DFT results

crystal & space group & system & experiment & functional & remark & result \\
\hline
Ti$_{2}$TaNbMo$_{4}$ & P2/m & 1 + 1 superlattice & - & r²SCAN+SOC & doubtful: it includes the strain energy of another functional's geometry & formation energy from the elements -0.07 eV atom⁻¹ \\
TiMoSSe2Te & Pm & 2 + 2 superlattice & - & DFT (LDA) & doubtful: it includes the strain energy of another functional's geometry & formation energy from the elements -0.83 eV atom⁻¹ \\
Y$_{2}$Te$_{2}$Se & - & isolated sheet, two layers, parallel, Te over Te & - & revPBE+D3(BJ)-ATM & - & VBM depth below vacuum 5.57 eV \\
magnesium chloride & - & isolated sheet, two layers, turned 180°, Cl over Cl & - & PBE+D4 & - & VBM depth below vacuum 8.22 eV \\
Zr2CS MAX phase & P63/mmc & - & volume = 15.12 Å³/atom (diffraction) & DFT (LDA) & - & volume 14.7 Å^3/atom \\
rhombohedral BiAlO$_{3}$ & - & - & - & RPBE & doubtful: it includes the strain energy of another functional's geometry & formation energy from the elements -1.84 eV atom⁻¹ \\
Cu$_{2}$ClBr & Pmc2$_{1}$ & - & - & PET-OMat-S (machine-learned potential) & - & formation energy from the elements -0.43 eV atom⁻¹ \\
Ag & Fm-3m & - & volume = 17.06 Å³/atom (diffraction) & PET-OMat-S (machine-learned potential) & - & volume 17.9 Å^3/atom \\
indium monosulfide & - & isolated sheet, two layers, turned 180°, S over a hollow & - & rVV10 & - & VBM depth below vacuum 6.18 eV \\
LiLaCdSbAs & Pmmm & 2 + 2 superlattice & - & DFT-PBEsol & - & volume 23.2 Å^3/atom \\
cubic HfO2 & Fm-3m & - & HfO2 (phase not stated): formation enthalpy = -1136 kJ/mol & MACE-MPA-0+D3(BJ) (machine-learned potential) & - & formation energy from the elements -3.75 eV atom⁻¹ \\
cadmoselite (cadmium selenide) & - & - & volume = 28.05 Å³/atom (diffraction) & PET-OMAD-S+D3(BJ) (machine-learned potential) & - & volume 27.3 Å^3/atom \\
TaNbN$_{2}$ & Pmm2 & - & - & DFT-PBE & doubtful: it includes the strain energy of another functional's geometry & formation energy from the elements -1.15 eV atom⁻¹ \\
AgPt & P3m1 & 4 + 4 superlattice & - & DFT-PBEsol & - & DOS near E$_{F}$ (about ±0.4 eV) 0.841 states/eV per atom \\
inverse perovskite Sr$_{3}$SnO & - & - & - & DFT-r2SCAN & - & formation energy from the elements -1.70 eV atom⁻¹ \\
dihafnium nitride & P4$_{2}$/mnm & - & - & DFT-PBE & - & DOS near E$_{F}$ (about ±0.4 eV) 0.420 states/eV per atom \\
Cu$_{3}$RhN & Pm$\bar{3}$m & - & - & DFT-PBEsol & doubtful & DOS near E$_{F}$ (about ±0.4 eV) 0.661 states/eV per atom \\
FeBr2 & - & sheet, two layers, parallel, Br over Br & - & rev-vdW-DF2 & - & DOS near E$_{F}$ (about ±0.2 eV) 0.936 states/eV per atom; spin polarization around the Fermi energy -100 %; maximum spin magnetic moment on a single atom 3.451 μB; bilayer binding energy 0.163 J m⁻² \\
HfTiSi$_{2}$ & Pmc2$_{1}$ & 1 + 1 superlattice & - & DFT-r2SCAN & - & average distance from Hf to its 7 nearest neighbors 2.695 Å \\
BiSbSeTe$_{2}$ & - & isolated sheet, two layers, turned 180°, Te over Se & - & r²SCAN+rVV10 & - & theoretical direct band gap 0.665 eV \\
TiNbRu$_{4}$Al$_{2}$ & P4/mmm & 1 + 1 superlattice & - & SevenNet-0 (machine-learned potential) & - & elastic stiffness coefficient c$_{44}$ 63.47 GPa \\
LuAuGe & P6$_{3}$mc & - & volume = 19.68 Å³/atom (diffraction) & rev-vdW-DF2 & - & volume 20.0 Å^3/atom \\
In$_{2}$Al$_{2}$SbAsP$_{2}$ & Pmm2 & 1 + 1 superlattice & - & DFT-PBE & - & CBM effective mass 0.10 mₑ \\
Sr2SeSO6 & Pm & 1 + 1 superlattice & - & DFT-PBEsol & - & formation energy from the elements -2.12 eV atom⁻¹ \\